Computed values

Measurements on unstrained NiSi (Pnma) find a volume of 12.10 Å³/atom (diffraction). We ran PBE on the nickel silicide NiSi in Pmmn (under biaxial strain of +3.6% in the (001) plane) and found that its V/N is 12.4 Å3/atom.
We ran PBE on the lanthanum cobalt germanide La4Co12Ge in Im-3m and found that its largest local spin magnetic moment μ_spin is 1.220 Bohr magnetons.
We ran PBE0 on Al3PAsSb in Cm (under biaxial strain of +4.5% in the (001) plane) and found that its calculated band gap E_g is 2.15 eV.
We ran SevenNet-l3i5 (machine-learned potential) on the Ti-Co-Pt-Al compound TiCoPtAl in P4mm and found that its min. optical phonon freq. at Γ (imag. as negative) is 94.06 1/cm.